formula, space group, case, functional, remark, result, experiment
ordered Sn0.25Ge0.125Si0.625, Pm, "neutral Si(i), supercell size: 32 atoms, reference: pure elements", DFT-LDA, -, ΔEf 2.31 eV, -
ordered Zr0.5Hf0.5O2, P2/c, "(001) surface plane, 7.9-Å-thick slab", DFT (PBEsol), -, electron affinity 2.53 eV, -
Al2NiPt, I4/mmm, "(100) surface plane, 10.4-Å-thick slab", DFT (PBEsol), -, surface energy 1.52 J/m^2, -
GaSe, -, "Te substituting for Se in a sheet, 1 in 18", HSE06@PBE, doubtful, electron affinity 3.39 eV, -
ordered Ga0.75Al0.25As0.125P0.625Sb0.25, Pm, -, DFT (PBE), -, ΔEf -0.33 eV per atom, -
rock-salt LuBi, Fm-3m, "(001) surface, 18.4 Å film", DFT (PBEsol), -, surface energy 0.59 J/m^2, -
TiZr2SiO8, C2/m, -, rigid-ion Morse (force field), -, arithmetic mean of the Voigt and Reuss shear moduli 121.2 GPa; VRH Young's modulus 315.6 GPa; largest normal-mode wavenumber at the simulation cell's Brillouin-zone center 946.4 cm-1; Poisson's ratio (Hill) 0.302; isotropic aggregate VP 9.398 km/s; aggregate shear-wave velocity VS 5.005 km/s, -
o-hafnium oxide, Pca21, "(100) surface plane, 5.3-Å-thick slab", DFT (PBE), -, ionization potential 7.24 eV, -
Al2InN3, Cm, "neutral Va(Al) (site 2 of 4), supercell size: 36 atoms, reference: pure elements", DFT (PBE), -, ΔEf 8.95 eV, -
rock salt zinc sulfide, Fm-3m, -, DFT (PBE), -, largest normal-mode wavenumber at the simulation cell's Brillouin-zone center 264.7 cm-1, -
ordered MgGe0.5Si0.5N2, Pc, -, DFT (PBE), -, lattice parameter a 5.126 Å; unit-cell edge length b 5.428 Å; length of lattice vector c 8.325 Å, -
4H-tin disulfide, -, "Br(S) (site 1 of 2), on 1 of 16 sublattice sites", MACE-MPA-0+D3(BJ) (machine-learned potential), -, substitutional energy -0.16 eV, -
CoZnBr4, -, isolated sheet, MS2, -, maximum site-projected spin moment 2.509 Bohr magnetons, -
CuMnO2, P-1, "Ag substituting for Cu, 1 in 8", LDA+U, -, total magnetization of the cell 0.001 Bohr magnetons; maximum site-projected spin moment 3.746 Bohr magnetons, -
SnGeSi4, C2221, -, DFT (PBE), -, computed E_gap 0.43 eV, -
LT-PtTiGe, -, "neutral Ti(i), 48-atom supercell", HSEsol, -, computed highest occupied to lowest unoccupied eigenvalue gap 0.000 eV; total magnetization of the cell 4 Bohr magnetons; maximum site-projected spin moment 1.286 Bohr magnetons, -
SnPbSr3Ba3O2, P-4m2, -, SevenNet-0+D3(BJ) (machine-learned potential), -, atomic volume 30.2 A^3/atom, -
Ti3Al, P63/mmc, "neutral Ti vacancy, 24-atom cell", DFT (PBE), -, computed highest occupied to lowest unoccupied eigenvalue gap 0.000 eV, -
vanadium disulfide, P-3m1, -, r²SCAN+rVV10, -, density of states within about 0.4 eV of the Fermi energy 0.581 states/eV per atom, -
ordered LaMg1.5Cd2.5, Amm2, -, PET-MAD-S 1.6 (machine-learned potential), -, θD from elastic constants 183.6 K, -
NiRuMo, C2/m, -, MACE-MPA-0 (machine-learned potential), without LO-TO splitting, highest Γ-point phonon frequency 199 cm-1, -
MoW2Nb, Cmm2, "(010) surface plane, 4.5-Å-thick slab", DFT (PBEsol), -, work function Φ 4.60 eV, -
magnesium oxide, -, "(110) surface plane, 14.9-Å-thick slab", PET-OMat-S (machine-learned potential), -, surface energy 2.15 J/m^2, MgO (Fm-3m): mean surface energy = 1 J/m² (298 K)
SnMn3, P63/mmc, "Sb(Sn), on 1 of 6 sublattice sites", DFT (PBEsol), -, lattice parameter a 5.362 Å; length of lattice vector c 4.246 Å; mean distance between the dopant and its 12 nearest neighbours 2.693 Å; change in average atomic volume -0.207 %, -
Cd2PCl, P3m1, "Bi(Cd) (3-fold site), Bi doping level: 16.7%", PBE+D3(BJ), -, lattice parameter a 4.216 Å; length of lattice vector c 7.587 Å; mean distance between the dopant and its 3 nearest neighbours 2.637 Å; change in average atomic volume 5.677 %, -
Cr3TiCu2S8, R-3m, -, DFT (PBEsol), -, density of states within about 0.4 eV of the Fermi energy 0.341 states/eV per atom; spin polarization near the Fermi level 49.13 %; maximum site-projected spin moment 2.611 Bohr magnetons; mixing energy relative to CuTi2S4 and CuCr2S4 in the Fd-3m structure -1.637 meV per atom, -
SnZrS3Se, P3m1, -, DFT-LDA, -, computed max. energy gap near EF 0.390 eV; computed highest occupied to lowest unoccupied eigenvalue gap 0.390 eV, -
ordered Ta0.5Nb0.5Co3, P4/mmm, -, DFT (PBE), -, lattice parameter a 3.632 Å; length of lattice vector c 7.262 Å, -
Mo2SiGe, P21, "(100) surface, 4.9 Å film", DFT (PBEsol), doubtful: it includes the strain energy of another functional's geometry, surface energy 2.02 J/m^2, -
ordered Na0.5K0.5Cl, Cmcm, -, r2SCAN meta-GGA, -, ΔEf -1.98 eV per atom, -
silicon, -, -, DFT (PBE), -, atomic volume 20.5 A^3/atom, "volume = 20.02 Å³/atom (300 K, diffraction)"
L10 CoPt, P4/mmm, "(110) surface, 11.3 Å film", CHGNet 0.3.0 (machine-learned potential), -, surface energy 1.28 J/m^2, -